Calculated properties

rVV10 predicts that SnGe3Se4 (P3m1) has a lowest optical phonon at the zone centre (negative if imaginary) of 49.01 cm⁻¹.
HSE06 predicts that tetragonal BaAg<sub>2</sub>PtAu (I4mm) has a lowest optical phonon at the zone centre (negative if imaginary) of 62.10 cm⁻¹.
PBEsol predicts that LiPF6 (Fm-3m) has a lowest optical phonon at the zone centre (negative if imaginary) of -54.26 cm⁻¹, a mean electronic relative permittivity of 1.834, a long-wavelength refractive index (mean over directions) of 1.354 and a birefringence (extraordinary less ordinary index) of 0.000.
HSE06 predicts that cubic V<sub>6</sub>AgNi (Pm-3) has a lowest optical phonon at the zone centre (negative if imaginary) of -56.86 cm⁻¹.
PET-OMAD-S (machine-learned potential) predicts that orthorhombic AuBi (Cmcm) has a lowest optical phonon at the zone centre (negative if imaginary) of 46.58 cm⁻¹.
MACE-MPA-0 (machine-learned potential) gives tetragonal Al<sub>4</sub>P<sub>3</sub>As (P-4m2) (+2% isotropic strain within the (001) plane) a lowest optical phonon at the zone centre (negative if imaginary) of 106.2 cm⁻¹.
HSE06+D3 gives cubic He (Pm-3n) (remark: doubtful: two programs disagree under rVV10) a lowest optical phonon at the zone centre (negative if imaginary) of 34.38 cm⁻¹.
r2SCAN predicts that Mg3Cd3Se5Te (P3m1) (-1.6% uniaxial strain along [0001]) has a lowest optical phonon at the zone centre (negative if imaginary) of 21.87 cm⁻¹.
PET-MAD-S 1.6 (machine-learned potential) predicts that tetragonal La<sub>2</sub>Bi (I4/mmm) has a lowest optical phonon at the zone centre (negative if imaginary) of -56.25 cm⁻¹.
PBEsol gives Hg4S3Se (I4/mmm) (on the lattice of Cd4S3Se) a lowest optical phonon at the zone centre (negative if imaginary) of 42.98 cm⁻¹.
r²SCAN+D3(BJ) predicts that tetragonal Sr<sub>2</sub>SiO<sub>4</sub> (I4/mmm) has a lowest optical phonon at the zone centre (negative if imaginary) of 151.7 cm⁻¹, a mean electronic relative permittivity of 3.542, a long-wavelength refractive index (mean over directions) of 1.882 and a birefringence (extraordinary less ordinary index) of -0.011. Experimentally, Sr2SiO4 (P21/c) has a refractive index of 1.756 (at 589 nm, greatest principal value, immersion).
HISS gives tetragonal Ru<sub>2</sub>Si (I4/mmm) (constrained to the Pt<sub>2</sub>Si lattice) a lowest optical phonon at the zone centre (negative if imaginary) of 113.7 cm⁻¹.
HSE06+D3 gives rhombohedral CaMgPCl (R-3m) a lowest optical phonon at the zone centre (negative if imaginary) of 69.98 cm⁻¹.
PBEsol predicts that KRhSe2 (R3m) (+3% biaxial strain in the (0001) plane) has a lowest optical phonon at the zone centre (negative if imaginary) of 96.51 cm⁻¹.
HISS+SOC predicts that hexagonal TiSe (P-6m2) has a lowest optical phonon at the zone centre (negative if imaginary) of 267.9 cm⁻¹.
MACE-MPA-0 (machine-learned potential) gives trigonal Hg<sub>3</sub>Mg<sub>3</sub>S<sub>5</sub>Te (P3m1) a lowest optical phonon at the zone centre (negative if imaginary) of 15.08 cm⁻¹.
r2SCAN gives tetragonal MgAg<sub>2</sub>SnS<sub>4</sub> (I-42m) a lowest optical phonon at the zone centre (negative if imaginary) of 47.14 cm⁻¹.
PBEsol gives monoclinic Ge<sub>4</sub>SSe<sub>2</sub>Te (C2/m) a lowest optical phonon at the zone centre (negative if imaginary) of -98.65 cm⁻¹.
PBEsol predicts that tetragonal CsCo<sub>2</sub>P<sub>2</sub> (I4/mmm) (uniaxial [001] strain of -0.8%) has a lowest optical phonon at the zone centre (negative if imaginary) of 77.54 cm⁻¹.
PBEsol gives hexagonal KCaAt<sub>3</sub> (P6<sub>3</sub>/mmc) a lowest optical phonon at the zone centre (negative if imaginary) of -34.75 cm⁻¹, a mean electronic relative permittivity of 4.030, a long-wavelength refractive index (mean over directions) of 2.008 and a birefringence (extraordinary less ordinary index) of -0.023.
PET-MAD-S 1.6 (machine-learned potential) gives rhombohedral PdPtF<sub>6</sub> (R-3) a lowest optical phonon at the zone centre (negative if imaginary) of 95.90 cm⁻¹.
PET-OMat-S (machine-learned potential) gives Hf2SiO (P63/mmc) (+1.5% biaxial strain in the (0001) plane) a lowest optical phonon at the zone centre (negative if imaginary) of 56.31 cm⁻¹.
optB88-vdW gives rhombohedral RbIrS<sub>2</sub> (R-3m) a lowest optical phonon at the zone centre (negative if imaginary) of 83.83 cm⁻¹.
r²SCAN+D3(BJ) gives Hf2TiS2Se4 (P3m1) (-4.5% biaxial strain in the (0001) plane) a lowest optical phonon at the zone centre (negative if imaginary) of 20.47 cm⁻¹.
PBEsol predicts that monoclinic K<sub>3</sub>NaN<sub>4</sub>Br<sub>2</sub> (Cm) (constrained to the K<sub>3</sub>NaN<sub>4</sub>Cl<sub>2</sub> lattice) has a lowest optical phonon at the zone centre (negative if imaginary) of 56.80 cm⁻¹.
r²SCAN+rVV10 predicts that InGeCrF6 (P3) (remark: doubtful) has a lowest optical phonon at the zone centre (negative if imaginary) of 56.78 cm⁻¹.
HSE06 gives orthorhombic Rb<sub>2</sub>LiBi (Cmcm) a lowest optical phonon at the zone centre (negative if imaginary) of 38.92 cm⁻¹.
MACE-MPA-0 (machine-learned potential) predicts that tetragonal Na<sub>2</sub>SrSiO<sub>4</sub> (I-42m) has a lowest optical phonon at the zone centre (negative if imaginary) of 22.98 cm⁻¹.
r²SCAN+rVV10 predicts that trigonal Mo<sub>2</sub>ZrS<sub>3</sub>Te<sub>3</sub> (P3m1) has a lowest optical phonon at the zone centre (negative if imaginary) of 19.32 cm⁻¹.
r²SCAN+D3(BJ) gives GaSeCl (P21/m) a lowest optical phonon at the zone centre (negative if imaginary) of 59.49 cm⁻¹.
PBEsol gives tetragonal MgHg<sub>4</sub>Se<sub>4</sub>Te (I-4m2) a lowest optical phonon at the zone centre (negative if imaginary) of 15.98 cm⁻¹.
r2SCAN predicts that monoclinic Au<sub>3</sub>CuAg<sub>2</sub> (C2/m) (uniaxial [010] strain of +1.5%) has a lowest optical phonon at the zone centre (negative if imaginary) of 59.99 cm⁻¹.